With GAM, we obtain for rhombohedral F6 Hf1 Sr1 (space group R-3) a V/N of 21.8 A^3/atom. When F6 Hf1 Sr1 (P21/c) is measured, the volume is 15.94 Å³/atom (293 K, diffraction).
With HSE06+D3, we obtain for triclinic C<sub>36</sub>H<sub>30</sub>O<sub>6</sub> (space group P-1) a calculated band-gap energy of 1.78 eV.
Calculations on triclinic As3 Cl3 S2 Se1 (space group P1) (P1 atomic arrangement with 53% mixed pairs) with DFT (LDA) yield a calculated band-gap energy of 1.42 eV.
With HSE12, we obtain for cubic Ag4 Au1 Hf1 (space group F-43m) a calculated band-gap energy of 0.00 eV.
With rev-vdW-DF2, we obtain for trigonal S3 Sn2 Te3 Ti1 (space group P3m1) a ΔH<sub>f</sub> of -0.51 eV atom⁻¹.
Calculations on cubic tin(IV) oxide (SnO<sub>2</sub>) (space group Fd-3m) (ε_[110] = -1.2%, uniaxial) with DFT-PBEsol yield a calculated minimum direct energy gap of 1.927 eV. Experimentally, unstrained SnO2 (rutile, P42/mnm) has a band gap of 3.5 eV.
Calculations on tetragonal Co3 Fe1 Mn1 Pd3 (space group P4mm) with MACE-MPA-0 (machine-learned potential) yield a lowest ω<sub>opt</sub>(Γ) (< 0 if imaginary) of 102.1 cm⁻¹.
Calculations on cubic Ca1 F6 In1 (space group Fm-3m) with BEEF-vdW (remark: doubtful: the average over energy may be far from the value at the Fermi level itself, and can even change the other way) yield an electronic density of states near the Fermi level (within about 0.2 eV) of 1.705 states/eV per atom.
Calculations on hexagonal Cs1 Pb1 Sb1 (space group P6<sub>3</sub>mc) with optPBE-vdW yield a Debye temperature from elastic constants of 119.8 K.
Calculations on trigonal Cd6 S7 Se1 Sn2 (space group P3m1) with DFT-r2SCAN yield a ΔH<sub>f</sub> of -0.61 eV atom⁻¹.
Calculations on tetragonal Co2 Ni1 W1 (space group P4/mmm) with PET-OMat-S (machine-learned potential) yield a shear modulus (VRH average) of 111.0 GPa, an isotropic Young's modulus in the Voigt–Reuss–Hill (VRH) scheme of 289.8 GPa, a second-order elastic constant C<sub>11</sub> of 350.1 GPa, a second-order elastic constant C<sub>12</sub> of 191.3 GPa, a second-order elastic constant C<sub>13</sub> of 196.9 GPa and a second-order elastic constant C<sub>33</sub> of 364.9 GPa.
With DFT-PBEsol, we obtain for CdHgS2 (space group R3m) a V/N of 25.0 A^3/atom.
With DFT-HSE06, we obtain for manganese aluminium boride MAB phase (under biaxial strain of -1.2% in the (100) plane) a calculated band-gap energy of 0.00 eV. Experiment gives unstrained Mn2AlB2 (Cmmm) a band gap of 0 eV (metallic, no gap).
With SCAN+rVV10, we obtain for hexagonal Ag3 Ga3 Ge2 Pt1 (space group P-62m) a V/N of 17.2 A^3/atom.
Calculations on tetragonal Ga2 Se2 Te1 (space group I4<sub>1</sub>md) (under biaxial strain of -1% in the (100) plane) with MS-PBEl (remark: doubtful) yield an electron effective mass m* of 0.44 mₑ.
Calculations on tetragonal O6 Te1 Y2 (space group I-42m) with DFT-PBEsol yield an electron effective mass m* of 0.64 mₑ.